Computed values

With PBEsol, we obtain for NaNbF6 [Fm-3m] a volume per atom of 18.4 Å³/atom. Calculations on AlInGa2S4Se2 [P1] with LDA yield a volume per atom of 22.5 Å³/atom. Calculations on MnGaAl2 [I4/mmm, No. 139] with PET-OMat-S (machine-learned potential) yield a volume per atom of 14.2 Å³/atom. With r2SCAN, we obtain for MgNiPd2 [P4/mmm, No. 123] a volume per atom of 13.9 Å³/atom. Calculations on Zr2AuZn [P4/mmm, No. 123] with SevenNet-0 (machine-learned potential) yield a volume per atom of 19.3 Å³/atom. Calculations on ordered AlP0.2As0.8 [I-4m2, No. 119] with PBEsol yield a volume per atom of 22.3 Å³/atom. With SCAN, we obtain for VRh7 [Fm-3m, No. 225] a volume per atom of 13.4 Å³/atom. With r2SCAN, we obtain for MoIn2SbO8 [Cmmm, No. 65] (remark: not the ground state) a volume per atom of 12.2 Å³/atom. Calculations on 4H hexagonal Ag with r²SCAN-L yield a volume per atom of 17.8 Å³/atom. In the lab, Ag (P63/mmc) shows a volume of 18.04 Å³/atom (diffraction). Calculations on ordered Mo0.5W0.5GeSi [C2/m, No. 12] with r2SCAN yield a volume per atom of 14.2 Å³/atom. Calculations on AgAuCaGeTe4 [I-4, No. 82] with r²SCAN0 yield a volume per atom of 33.7 Å³/atom. With r2SCAN, we obtain for Lu2FeZnO6 [R-3] (remark: doubtful) a volume per atom of 11.1 Å³/atom.